Computed values

According to RPBE, YInN2 in P3m1 (on the lattice of ScInN2) has a computed lowest direct band-gap energy E_dir of 1.210 eV.

According to PBE0, half-Heusler HfNiSi (at 16 GPa) has a computed lowest direct band-gap energy E_dir of 2.235 eV.

According to DFT (PBE), ordered LiGa0.5Al0.5Ge in R3m (remark: doubtful: the gap is so narrow that the bands may be crossed or inverted) has a computed lowest direct band-gap energy E_dir of 0.100 eV.

At the HSE06@PBE level, AgTaO3 in Pm-3m (on the lattice of KTaO3) shows a computed lowest direct band-gap energy E_dir of 4.132 eV.

At the PBE0@PBE level, ordered Ga0.75Al0.25N in P-43m (-2% biaxial strain in the (001) plane) shows a computed lowest direct band-gap energy E_dir of 4.410 eV. In the lab, Ga0.75Al0.25N (alloy, P63mc) shows a band gap of 3.95 eV (film, 106 nm, 300 K, spectroscopic ellipsometry).

According to PBE+rVV10L, ordered SnS1.5Se0.5 in P3m1 has a computed lowest direct band-gap energy E_dir of 1.030 eV.

At the vdW-DF level, InGa3Se3S in P3m1 (-2.4% biaxial strain in the (0001) plane, other dimensions held) shows a computed lowest direct band-gap energy E_dir of 1.267 eV.

At the DFT (PBEsol) level, defect chalcopyrite zinc indium telluride shows a computed lowest direct band-gap energy E_dir of 0.845 eV. Experimentally, it has a smallest direct gap of 1.87 eV (reflectivity).

According to GW (G₀W₀@PBE), barium monoselenide (BaSe) in Fm-3m (on the lattice of SrSe) has a computed lowest direct band-gap energy E_dir of 2.890 eV. Experiment gives unstrained BaSe (NaCl structure, Fm-3m) a smallest direct gap of 3.66 eV (2 K, at X).

At the PBE0@PBE level, rorisite (CaFCl) in P4/nmm shows a computed lowest direct band-gap energy E_dir of 8.214 eV.

According to GLLB-SC, ordered Ge0.75Si0.25O2 in P2/m (at 10 GPa) has a computed lowest direct band-gap energy E_dir of 4.928 eV.

At the r2SCAN meta-GGA level, Rb3Cl2Br in P-3m1 shows a computed lowest direct band-gap energy E_dir of 5.153 eV.

At the GW (G₀W₀@PBE) level, CaCdZnS3 in P3m1 shows a computed lowest direct band-gap energy E_dir of 2.542 eV.

At the r2SCAN+D3(BJ) level, NiAs-type magnesium monosulfide shows a computed lowest direct band-gap energy E_dir of 4.601 eV.

According to DFT (PBEsol), Ba2SrO3 in P-3m1 (at 4 GPa) has a computed lowest direct band-gap energy E_dir of 2.103 eV.

At the rev-vdW-DF2 level, AlB5N6 in Amm2 (at 2 GPa) shows a computed lowest direct band-gap energy E_dir of 2.783 eV.